First-principles data

PBEsol gives the (010) face of titanium dioxide-II (t$_{film}$ = 5.5 Å) an ionization energy of 7.40 eV. When TiO2 (phase not stated) is measured, the ionisation energy is 7.3 eV.
HSE06@PBE gives the (010) surface of Ga2AlAs3 (space group Imm2) (12.2 Å film) an ionization energy of 5.45 eV.
PW91 gives the (001) surface of Ta3N5 (space group Cmcm) (20.7 Å film) an ionization energy of 4.71 eV. In experiments on Ta3N5 (orthorhombic, Cmcm), the ionisation energy is 6.2 eV (nanostructure, UPS).
PBEsol predicts that the (100) face of ordered Cd$_{0.8}$Zn$_{0.2}$S$_{0.4}$Se$_{0.6}$ (space group Imm2) (t$_{film}$ = 8.3 Å) has an ionization energy of 5.84 eV.
PBEsol gives the (001) face of InTaS$_{2}$Se$_{2}$ (space group P2$_{1}$/c) (t$_{film}$ = 12.7 Å) an ionization energy of 5.82 eV.
LDA gives a 2D form of ordered Sr$_{0.25}$Ca$_{0.75}$CdBr$_{4}$ an ionization energy of 7.63 eV.
PBEsol gives the (001) face of indium(I) chloride (space group Cmcm) (t$_{film}$ = 15.8 Å) an ionization energy of 4.98 eV.
optB88-vdW gives the (11-20) face of Si$_{2}$CGe (space group P3m1) (t$_{film}$ = 7.0 Å) an ionization energy of 4.76 eV.